Computed values

[DFT-PBEsol] tantalum digermanide (TaGe2) [Fddd]: DOS near EF (about ±0.4 eV) = 0.438 states/eV per atom
[DFT-r2SCAN] Ti2NbVO8 [Pmmm]: DOS near EF (about ±0.4 eV) = 0.308 states/eV per atom, degree of spin polarisation around EF = 58.02 %, highest spin moment of any atom = 1.476 μ_B
[DFT-HSE06] In3Bi3Se7S [R3m]: DOS near EF (about ±0.4 eV) = 0.211 states/eV per atom
[DFT-r2SCAN] CrN [I4/mmm], -3% uniaxial strain along [100]: DOS near EF (about ±0.4 eV) = 0.111 states/eV per atom, highest spin moment of any atom = 2.510 μ_B, strain energy = 13.82 meV atom⁻¹, uniaxial stress σ (positive in tension) = -15.82 GPa [experiment: unstrained CrN (orthorhombic antiferromagnetic, Pnma): ordered moment = 2.36 μB (for Cr, neutron diffraction)]
[DFT-HSE06] Pd5P [C2/m], using the Pd5As cell parameters (remark: doubtful: this method may have relaxed the cell to another structure than the given one): DOS near EF (about ±0.4 eV) = 0.344 states/eV per atom
[rMS-RPBEl] ZrPt3S4Se4 [P3m1], pressurized to 1 GPa: DOS near EF (about ±0.4 eV) = 0.141 states/eV per atom
[DFT-r2SCAN] Fe5S6 [P-31c]: DOS near EF (about ±0.4 eV) = 0.742 states/eV per atom
[optB88-vdW] C14 TiCr2 [P63/mmc], -3% biaxial strain in the (0001) plane, other dimensions held: DOS near EF (about ±0.4 eV) = 0.809 states/eV per atom
[DFT-r2SCAN] IrCo2AgAl4 [C2/m], R-3m-ordered: DOS near EF (about ±0.4 eV) = 0.530 states/eV per atom
[DFT-HSE06] chromium titanium aluminum carbide (TiCr2AlC2) [P63/mmc], applied [11-20]–[0001] shear of +1.12%: DOS near EF (about ±0.4 eV) = 0.260 states/eV per atom, degree of spin polarisation around EF = 17.89 %, highest spin moment of any atom = 2.139 μ_B
[DFT (LDA)] Hf2MnAu9 [P4/mmm]: DOS near EF (about ±0.4 eV) = 0.848 states/eV per atom, degree of spin polarisation around EF = -19.35 %, highest spin moment of any atom = 4.212 μ_B
[DFT-PBEsol] La2PdGa3 [Fmmm]: DOS near EF (about ±0.4 eV) = 0.737 states/eV per atom